Calculated properties

Au3Cu2 [C2/m]; r²SCAN; volume 15.2 Å³/atom
CsRbMg2Sb2 [P4mm]; vdW-DF3-opt1; volume 34.0 Å³/atom
S [P3221], +1.5% uniaxial strain along [0001]; PET-OMat-S+D3(BJ) (machine-learned potential); volume 23.7 Å³/atom; vs measured: unstrained S (Fddd): volume = 25.32 Å³/atom (diffraction)
ScAlN2 [R-3m], pressurized to 4 GPa; CHGNet 0.3.0+D3(BJ) (machine-learned potential); volume 9.4 Å³/atom
ScRhAu2 [P4/mmm], under uniaxial strain of +3% in the [110] direction; PET-MAD-S 1.6 (machine-learned potential); volume 16.8 Å³/atom
BaAsF [Cmcm]; PBEsol; volume 23.2 Å³/atom
Cs5CuSbAs [R3m]; r²SCAN+D3(BJ)-ATM; volume 41.0 Å³/atom
Sn2GeSi6C [Cm]; PBEsol; volume 20.6 Å³/atom
Ag3PS4 [Pmn2_1]; MACE-MPA-0 (machine-learned potential); volume 22.2 Å³/atom; vs measured: volume = 21.32 Å³/atom (diffraction)
MgCd3S4 [I-42m]; OFR2; volume 24.2 Å³/atom
Ga2Al2As3Sb [C2], (001)-plane biaxial strain: -1%; HSE06; volume 24.1 Å³/atom
alpha-cristobalite SiO2 [P4_12_12], (100)-plane biaxial strain: -1%; non-SCC DFTB (tight binding); volume 13.2 Å³/atom; vs measured: unstrained SiO2 (P41212): volume = 14.27 Å³/atom (296 K, diffraction)
Pt4Sn3SiS4 [P1]; r²SCAN; volume 18.8 Å³/atom
Ba2TeBr2 [R-3m]; HSE06+D3(BJ); volume 39.9 Å³/atom
BSiPN4 [R3]; HSE06; volume 11.7 Å³/atom
Li2SOH2 [Pmn2_1]; B3LYP; volume 11.5 Å³/atom
ZrGa2 [P6/mmm]; rMS-RPBEl; volume 17.7 Å³/atom; vs measured: ZrGa2 (Cmmm): volume = 17.69 Å³/atom (diffraction)
RbIBr2 [P63/mmc]; WC; volume 54.2 Å³/atom
Ca2La4Pb2ON [I4/mmm]; HSE06; volume 25.6 Å³/atom
Ba3SrTa2O9 [P-3m1], (0001)-plane biaxial strain: -1%; PET-OMat-S (machine-learned potential); volume 15.9 Å³/atom; vs measured: unstrained Ba3SrTa2O9 (P63/mmc): volume = 16.34 Å³/atom (diffraction)
CsRb2NbSe3Te [Cm]; r²SCAN+SOC; volume 40.1 Å³/atom
ScIr2RhB2 [Cmmm]; PBEsol; volume 12.6 Å³/atom
MgSiF6 [R-3]; PBEsol; volume 11.6 Å³/atom
HfTiGe2O8 [I-4]; BEEF-vdW; volume 10.3 Å³/atom